First-principles data

* Ag2FeSnSe4 (space group I-42m): r²SCAN magnetic moment 0.00 μ_B/atom
* In2Cu2SiS6 (space group Cc): r²SCAN magnetic moment 0.00 μ_B/atom
* Pd6AgTbO8 (space group Pm-3): r²SCAN (remark: 4f moments left out) magnetic moment 0.00 μ_B/atom
* Ga3RhMg4 (space group Pmm2): r²SCAN magnetic moment 0.00 μ_B/atom
* Bi3SbTe2 (space group C2/c): r2SCAN+rVV10 magnetic moment 0.00 μ_B/atom
* Zn3Ti3N (space group Fd-3m): r²SCAN (remark: the magnetic order is undecided) magnetic moment 0.00 μ_B/atom
* Zn3Mg2Sr (space group Cmmm): r²SCAN magnetic moment 0.00 μ_B/atom
* 6H-BaRuO3 (space group P63/mmc): r²SCAN magnetic moment 0.40 μ_B/atom [measured: BaRuO3 (3C cubic perovskite, Pm-3m): saturation moment per atom = 0.16 μB]
* CdZn3S4 (space group P3m1): r²SCAN magnetic moment 0.00 μ_B/atom
* Tb5As4S (space group I4/m): r²SCAN (remark: 4f moments left out) magnetic moment 0.00 μ_B/atom
* B35 FeGe: r2SCAN+rVV10 (remark: the magnetic order is undecided) magnetic moment 0.00 μ_B/atom [measured: FeGe (B20, P213): saturation moment per atom = 0.5 μB (bulk, field-saturated helimagnet)]
* Sn2AgSb3 (space group P-3m1): r²SCAN magnetic moment 0.00 μ_B/atom
* SnLi2S3 (space group Cc): r2SCAN+rVV10 magnetic moment 0.00 μ_B/atom
* Zr5Ge4 (space group P41212): r²SCAN magnetic moment 0.00 μ_B/atom
* Ta2CN (space group P4/mmm): r²SCAN magnetic moment 0.00 μ_B/atom
* NbBiBa2O6 (space group R-3): r2SCANh magnetic moment 0.00 μ_B/atom
* Sn2CaO3 (space group Pnma): r²SCAN magnetic moment 0.00 μ_B/atom
* CrMg2Lu3S8 (space group R-3m): r²SCAN magnetic moment 0.00 μ_B/atom
* Hf4GeN3 (space group P63/mmc): r²SCAN magnetic moment 0.00 μ_B/atom
* ZnAgKTe2 (space group I-4m2): HSE06 magnetic moment 0.00 μ_B/atom
* LiV2N3 (space group C2/m): r²SCAN (remark: the magnetic order is undecided) magnetic moment 0.07 μ_B/atom
* In2Sr2O5 (space group Pbcm): HSE06 magnetic moment 0.00 μ_B/atom
* hexagonal Li2O2: r²SCAN magnetic moment 0.00 μ_B/atom
* GaNi7 (space group Fm-3m): r²SCAN magnetic moment 0.51 μ_B/atom